First-principles data

Crystal  Space group  lab value  Theory  Remark  Result
KBaPd6  P-6m2  -  r2SCAN  the magnetic order is undecided  site magnetic moment (max.) 0.19 Bohr magnetons; saturation magnetic polarisation Js 0.01 T; magnitude of the spin polarisation P at the Fermi energy 3 %; FM stabilisation energy against the most favourable competing order 0.0 meV per magnetic atom
calcium aluminum vanadium oxide Ca₃AlV₁₂O₃₂  P1, No. 1  -  HSE06  the magnetic order is undecided  site magnetic moment (max.) 1.47 Bohr magnetons; saturation magnetic polarisation Js 0.09 T; FM stabilisation energy against the most favourable competing order 1 meV per magnetic atom
Co₂GaAl intermetallic  Fm3̄m, No. 225  -  r2SCAN+rVV10  -  site magnetic moment (max.) 0.67 Bohr magnetons; saturation magnetic polarisation Js 0.00 T; magnitude of the spin polarisation P at the Fermi energy 0.00 %; FM stabilisation energy against the most favourable competing order -30 meV per magnetic atom
Cs₂NaGdHF₅  I4mm, No. 107  -  r2SCAN  the magnetic order is undecided  site magnetic moment (max.) 6.83 Bohr magnetons; saturation magnetic polarisation Js 0.43 T; FM stabilisation energy against the most favourable competing order 0.0 meV per magnetic atom
Y6Hf5N9  R3m  -  r2SCAN  the magnetic order is undecided  site magnetic moment (max.) 0.15 Bohr magnetons; saturation magnetic polarisation Js 0.00 T; magnitude of the spin polarisation P at the Fermi energy 1 %; FM stabilisation energy against the most favourable competing order 2 meV per magnetic atom
yttrium manganese iridium oxide Y₂MnIrO₆  P2₁/c, No. 14  -  HSE06  -  site magnetic moment (max.) 3.28 Bohr magnetons; saturation magnetic polarisation Js 0.00 T; FM stabilisation energy against the most favourable competing order -4 meV per magnetic atom
FeCr7N8  P2/m  -  r2SCAN  -  site magnetic moment (max.) 3.56 Bohr magnetons; saturation magnetic polarisation Js 0.00 T; FM stabilisation energy against the most favourable competing order -219 meV per magnetic atom
ruthenium tantalum oxide RuTaO₄  I4₁md, No. 109  -  r2SCAN  the magnetic order is undecided  site magnetic moment (max.) 0.59 Bohr magnetons; saturation magnetic polarisation Js 0.17 T; magnitude of the spin polarisation P at the Fermi energy 100 %; FM stabilisation energy against the most favourable competing order 1 meV per magnetic atom
potassium niobium oxide KNb₈O₁₄  P2/m, No. 10  -  r2SCAN  the magnetic order is undecided  site magnetic moment (max.) 0.06 Bohr magnetons; saturation magnetic polarisation Js 0.04 T; magnitude of the spin polarisation P at the Fermi energy 97 %
Cr7ThTiSn8As7O48  C2  -  r2SCAN+U  the magnetic order is undecided  site magnetic moment (max.) 2.43 Bohr magnetons; saturation magnetic polarisation Js 0.05 T; FM stabilisation energy against the most favourable competing order -0.5 meV per magnetic atom
Ni₄In₂RhSbO₁₂  R3, No. 146  -  r2SCAN  the magnetic order is undecided  site magnetic moment (max.) 1.56 Bohr magnetons; saturation magnetic polarisation Js 0.33 T; magnitude of the spin polarisation P at the Fermi energy 100 %
Mn₂CrSbO₆  P1̄, No. 2  Mn2CrSbO6 (P21/c): ordered moment = 4.8 μB (for Mn, 2 K, neutron powder diffraction)  r2SCAN+U  -  site magnetic moment (max.) 4.18 Bohr magnetons; saturation magnetic polarisation Js 0.00 T; FM stabilisation energy against the most favourable competing order -39 meV per magnetic atom
NbMo2O8  C2/m  -  r2SCAN+rVV10  the magnetic order is undecided  site magnetic moment (max.) 0.12 Bohr magnetons; saturation magnetic polarisation Js 0.03 T; magnitude of the spin polarisation P at the Fermi energy 20 %
lithium lanthanum iron oxide LiLa₂FeO₆  R3̄, No. 148  -  r2SCAN+rVV10  -  site magnetic moment (max.) 2.35 Bohr magnetons; saturation magnetic polarisation Js 0.00 T; FM stabilisation energy against the most favourable competing order -13 meV per magnetic atom
Ba₄Cu₃O₆F₂  I4/mmm, No. 139  -  r2SCAN+U  -  site magnetic moment (max.) 0.59 Bohr magnetons; saturation magnetic polarisation Js 0.00 T
BaGd7Sc8HO15  Cm  -  r2SCAN  the magnetic order is undecided  site magnetic moment (max.) 6.88 Bohr magnetons; FM stabilisation energy against the most favourable competing order -2 meV per magnetic atom
strontium titanium oxide Sr₄Ti₄O₁₁  Amm2, No. 38  -  r2SCAN  the magnetic order is undecided  site magnetic moment (max.) 0.24 Bohr magnetons; saturation magnetic polarisation Js 0.09 T; magnitude of the spin polarisation P at the Fermi energy 62 %; FM stabilisation energy against the most favourable competing order 0.0 meV per magnetic atom
Zn₃₀SiTe₂₉  P1, No. 1  -  r2SCAN  the magnetic order is undecided  site magnetic moment (max.) 0.16 Bohr magnetons; saturation magnetic polarisation Js 0.01 T; magnitude of the spin polarisation P at the Fermi energy 21 %
NiPd₂ intermetallic  C222₁, No. 20  -  r2SCAN  -  site magnetic moment (max.) 1.13 Bohr magnetons; saturation magnetic polarisation Js 0.43 T; magnitude of the spin polarisation P at the Fermi energy 66 %; FM stabilisation energy against the most favourable competing order 52 meV per magnetic atom
Sr2FeMoO6  I4/m  saturation magnetisation = 0.25 T (298 K)  r2SCAN  -  site magnetic moment (max.) 3.74 Bohr magnetons; saturation magnetic polarisation Js 0.38 T; magnitude of the spin polarisation P at the Fermi energy 100 %; FM stabilisation energy against the most favourable competing order 123 meV per magnetic atom
BaCrF6  R-3m  -  HSE06  the magnetic order is undecided  site magnetic moment (max.) 1.62 Bohr magnetons; saturation magnetic polarisation Js 0.21 T; FM stabilisation energy against the most favourable competing order 0.0 meV per magnetic atom
scandium iron carbide Sc₃FeC₄  Immm, No. 71  -  r2SCAN  -  site magnetic moment (max.) 2.26 Bohr magnetons; saturation magnetic polarisation Js 0.06 T; magnitude of the spin polarisation P at the Fermi energy 4 %; FM stabilisation energy against the most favourable competing order -42 meV per magnetic atom
Mn5GaSi  P4/nmm  -  r2SCAN  -  site magnetic moment (max.) 3.71 Bohr magnetons; saturation magnetic polarisation Js 0.00 T; magnitude of the spin polarisation P at the Fermi energy 0.00 %; FM stabilisation energy against the most favourable competing order -102 meV per magnetic atom
calcium aluminum chromium oxide CaAlCrO₄  Pnma, No. 62  -  r2SCAN  -  site magnetic moment (max.) 2.38 Bohr magnetons; saturation magnetic polarisation Js 0.00 T; FM stabilisation energy against the most favourable competing order -36 meV per magnetic atom